According to LDA, CdPbGeO4 (space group Pmc21, orthorhombic) has a DOS within ~0.4 eV of E_F of 0.127 states/eV per atom.
According to PBEsol, La4AuAl (space group P4/mmm, tetragonal) has a DOS within ~0.4 eV of E_F of 1.055 states/eV per atom.
According to LDA, LaBiRuAlO6 (space group R3, rhombohedral) has a DOS within ~0.4 eV of E_F of 0.448 states/eV per atom, a spin polarization near the Fermi level of -42.99 % and a largest on-site spin moment of 0.699 Bohr magnetons.
At the LAK level, hafnium monosulfide (space group P63/mmc, hexagonal) shows a DOS within ~0.4 eV of E_F of 0.288 states/eV per atom.
At the MS0 level, Mg5CdPt4Au2 (space group I4/mmm) shows a DOS within ~0.4 eV of E_F of 0.245 states/eV per atom and an energy of mixing ΔE_mix (reference states: Mg3Pt2Au and Cd3Pt2Au, both in space group P4/mmm) of 3.011 meV atom⁻¹.
According to PBEsol, FeCoSn4 (space group I422, tetragonal) has a DOS within ~0.4 eV of E_F of 0.764 states/eV per atom, a spin polarization near the Fermi level of -32.41 %, a Γ-point frequency of the computational cell's topmost phonon branch of 218.9 cm^-1, a largest on-site spin moment of 1.354 Bohr magnetons and an energy of mixing ΔE_mix (reference states: FeSn2 and CoSn2, both in space group I4/mcm) of 20.36 meV atom⁻¹.
According to r2SCAN, LaY4Si2O12 (space group C2/m, monoclinic) has a DOS within ~0.4 eV of E_F of 0.571 states/eV per atom and a Γ-point frequency of the computational cell's topmost phonon branch of 730.9 cm^-1.
At the BEEF-vdW level, Pt5Se6Te4 (space group P3m1) (at 1 GPa) shows a DOS within ~0.4 eV of E_F of 0.362 states/eV per atom.
According to r2SCAN, CaCd2GaAl (space group C2) has a DOS within ~0.4 eV of E_F of 0.317 states/eV per atom and a Γ-point frequency of the computational cell's topmost phonon branch of 261.1 cm^-1.
According to rVV10, Hg2SiGeTe2 (space group Pm) has a DOS within ~0.4 eV of E_F of 0.189 states/eV per atom, a Γ-point frequency of the computational cell's topmost phonon branch of 220.3 cm^-1 and an energy of mixing ΔE_mix (reference states: HgGeTe and HgSiTe, both in space group P3m1) of -1.066 meV atom⁻¹.
According to vdW-DF3-opt1, V3Se2 (space group I4/mmm, tetragonal) has a DOS within ~0.4 eV of E_F of 0.777 states/eV per atom.
According to HSE06, eta-manganese(II) nitride (under biaxial strain of +3% in the (001) plane) has a DOS within ~0.4 eV of E_F of 0.147 states/eV per atom, a Γ-point frequency of the computational cell's topmost phonon branch of 670.0 cm^-1, a largest on-site spin moment of 3.974 Bohr magnetons, an elastic strain energy of 17.94 meV atom⁻¹ and an average in-plane normal stress (+ tensile, − compressive) of 7.600 GPa. Experimentally, unstrained Mn3N2 (I4/mmm) has an ordered moment of 3.4 μB (for Mn, 11 K, neutron powder diffraction).
At the LDA level, Ti2Ta2SeS (space group Imma, orthorhombic) shows a DOS within ~0.4 eV of E_F of 0.595 states/eV per atom.
At the MS1 level, RhIn (space group R-3m, rhombohedral) shows a DOS within ~0.4 eV of E_F of 0.499 states/eV per atom.
According to PBEsol, La4NiPt3Si4 (space group C2) has a DOS within ~0.4 eV of E_F of 0.705 states/eV per atom.
According to r²SCAN+SOC, Hf5TiSn2 (space group I4/mmm) has a DOS within ~0.4 eV of E_F of 1.005 states/eV per atom.